Computed values

Na$_3$BiO$_4$ in P2/c, Ag$_{Na}$ (site 3 of 3), 1 in 12; PBEsol; calculated widest gap in the density of states around E$_F$: 1.887 eV; calculated occupied-unoccupied gap: 0.000 eV [measured: undoped Na3BiO4 (monoclinic, P2/c): band gap = 2.61 eV (powder)]
ThHf$_2$O$_6$ in P$\bar{3}$1m, neutral V$_{O}$, 27-atom cell; r2SCAN; calculated widest gap in the density of states around E$_F$: 3.101 eV; calculated occupied-unoccupied gap: 1.427 eV
Cd$_2$TeSe in P$\bar{4}$m2; HSEsol; calculated widest gap in the density of states around E$_F$: 1.230 eV; calculated occupied-unoccupied gap: 1.230 eV
BiTeCl in P63mc, under +4.5% of biaxial strain in the (0001) plane (on the ordered crystal's own axes); PBE+D3(BJ); calculated widest gap in the density of states around E$_F$: 0.934 eV; calculated occupied-unoccupied gap: 0.934 eV [measured: BiTeCl (P63mc): band gap = 0.77 eV (an absorption edge that doping may raise slightly, at 5 K, by infrared transmission, on thin flakes)]
Ge$_7$Si$_3$ in Cm; GFN1-xTB (tight binding); calculated widest gap in the density of states around E$_F$: 0.243 eV; calculated occupied-unoccupied gap: 0.243 eV
SiO2 in P6322; HSE06; calculated widest gap in the density of states around E$_F$: 7.299 eV; calculated occupied-unoccupied gap: 7.299 eV [measured: SiO2 (amorphous, fused silica): band gap = 9.0 eV (298 K)]
ThOSe in P4/nmm, Te$_{Se}$, 1 in 8; r²SCAN+rVV10; calculated widest gap in the density of states around E$_F$: 1.062 eV; calculated occupied-unoccupied gap: 1.062 eV [measured: undoped ThOSe (P4/nmm): band gap = 1.65 eV (single crystal, single-crystal optical absorption)]
Al2AsSb in R3m, Si substituting for Sb, 12.5% Si; PBEsol; calculated widest gap in the density of states around E$_F$: 0.401 eV; calculated occupied-unoccupied gap: 0.000 eV
InGa3Se3S in P3m1; PBE+D3(BJ); calculated widest gap in the density of states around E$_F$: 0.730 eV; calculated occupied-unoccupied gap: 0.730 eV
In$_2$Ga$_2$P$_3$As in Cmm2, Te$_{As}$, 1 in 4; PBE+D3(BJ); calculated widest gap in the density of states around E$_F$: 0.514 eV; calculated occupied-unoccupied gap: 0.000 eV
SnSi5C6 in P31m; HSE06@PBE; calculated widest gap in the density of states around E$_F$: 3.340 eV; calculated occupied-unoccupied gap: 3.340 eV
GeSiN$_2$O in Cm; PBE0@PBE; calculated widest gap in the density of states around E$_F$: 5.748 eV; calculated occupied-unoccupied gap: 5.748 eV
Al$_4$PAs$_3$ in Pmm2, neutral P$_{As}$ (site 1 of 2), 32-atom cell; HSE06@PBE; calculated widest gap in the density of states around E$_F$: 1.994 eV; calculated occupied-unoccupied gap: 1.994 eV
paraelectric SbSI, Se$_{I}$, 1 in 8; LDA; calculated widest gap in the density of states around E$_F$: 1.179 eV; calculated occupied-unoccupied gap: 0.000 eV [measured: undoped SbSI (paraelectric, Pnma): optical gap = 1.95 eV (300 K, optical absorption edge)]
Al4TeSe2S in P3m1, under +0.75% of biaxial strain in the (0001) plane (on the ordered crystal's own axes); PBE+D3(BJ); calculated widest gap in the density of states around E$_F$: 0.852 eV; calculated occupied-unoccupied gap: 0.852 eV
GeSi$_3$O$_8$ in Pmmm; PW91; calculated widest gap in the density of states around E$_F$: 3.568 eV; calculated occupied-unoccupied gap: 3.568 eV
CuAu-ordered GaAlN$_2$, S$_{N}$, 1 in 16; PBE; calculated widest gap in the density of states around E$_F$: 2.087 eV; calculated occupied-unoccupied gap: 0.000 eV
Ga$_5$AlSb$_6$ in C222, Si$_{Sb}$ (next to 1 Al and 3 Ga), 8.33% Si; PBE+D3(BJ); calculated widest gap in the density of states around E$_F$: 0.431 eV; calculated occupied-unoccupied gap: 0.000 eV
InSi$_{26}$C$_{27}$ in F$\bar{4}$3m; HSE06; calculated widest gap in the density of states around E$_F$: 1.660 eV; calculated occupied-unoccupied gap: 0.000 eV; maximum site-projected spin moment: 0.096 μB
Li$_2$CdMn$_3$O$_8$ in R$\bar{3}$m; PBE0; calculated widest gap in the density of states around E$_F$: 3.667 eV; calculated occupied-unoccupied gap: 3.667 eV; maximum site-projected spin moment: 2.702 μB
AlTaO$_4$ in Cmmm, Si$_{Al}$, 1 in 4; PBE; calculated widest gap in the density of states around E$_F$: 1.132 eV; calculated occupied-unoccupied gap: 0.146 eV
β-Si3N4 in P63/m; HSE06; calculated widest gap in the density of states around E$_F$: 5.717 eV; calculated occupied-unoccupied gap: 5.717 eV [measured: Si3N4 (amorphous): band gap = 5.0 eV (298 K)]
Ga$_4$Al$_2$P$_5$N in C2, Ge$_{Ga}$ (next to 1 N and 3 P), 12.5% Ge; r2SCAN (remark: doubtful: the cell may not be fully relaxed); calculated widest gap in the density of states around E$_F$: 0.877 eV
WSeTe in P$\bar{6}$m2, neutral V$_{Te}$, 24-atom cell; HSE06@PBE; calculated widest gap in the density of states around E$_F$: 0.708 eV; calculated occupied-unoccupied gap: 0.708 eV
HfZrSSe3 in P3m1; rev-vdW-DF2; calculated widest gap in the density of states around E$_F$: 0.212 eV; calculated occupied-unoccupied gap: 0.212 eV
Ba2ZrTiO6 in Fm-3m, neutral Ba interstitial, 30-atom cell; r2SCAN; calculated widest gap in the density of states around E$_F$: 2.337 eV; calculated occupied-unoccupied gap: 0.000 eV [measured: undoped Ba2ZrTiO6 (alloy, Pm-3m): band gap = 3.3 eV (diffuse reflectance)]
15R-SiC in R3m; HSE06@PBE; calculated widest gap in the density of states around E$_F$: 2.899 eV; calculated occupied-unoccupied gap: 2.899 eV [measured: band gap = 3.0 eV (15R, indirect)]
HfSnS$_4$ in P$\bar{3}$m1, Ti$_{Hf}$, 1 in 4; B3LYP; calculated widest gap in the density of states around E$_F$: 2.000 eV; calculated occupied-unoccupied gap: 2.000 eV
W$_2$Mo$_2$S$_5$Se$_3$ in P3m1; r²SCAN+rVV10; calculated widest gap in the density of states around E$_F$: 0.399 eV; calculated occupied-unoccupied gap: 0.399 eV
Ge2Si5 in Imm2; HSE06; calculated widest gap in the density of states around E$_F$: 1.018 eV; calculated occupied-unoccupied gap: 1.018 eV
InGaPAs in Pmm2, neutral V$_{As}$, 32-atom cell; PBEsol (remark: doubtful: the moment doesn't fit the electron count, so bands are partly filled on this k-mesh); calculated widest gap in the density of states around E$_F$: 0.265 eV; calculated occupied-unoccupied gap: 0.000 eV
MgY$_2$Te$_4$ in P$\bar{6}$m2, neutral V$_{Y}$, 28-atom cell; PBEsol (remark: doubtful: the moment doesn't fit the electron count, so bands are partly filled on this k-mesh); calculated widest gap in the density of states around E$_F$: 0.875 eV; calculated occupied-unoccupied gap: 0.000 eV